SrMo2O5(SeO3)2 (P-1): theory against experiment

Volume. Calculations give 14.48 Å³/atom with r2SCAN+rVV10 and 16.02 Å³/atom with HSE06. Experiment gives 14.75 Å³/atom (200 K, diffraction).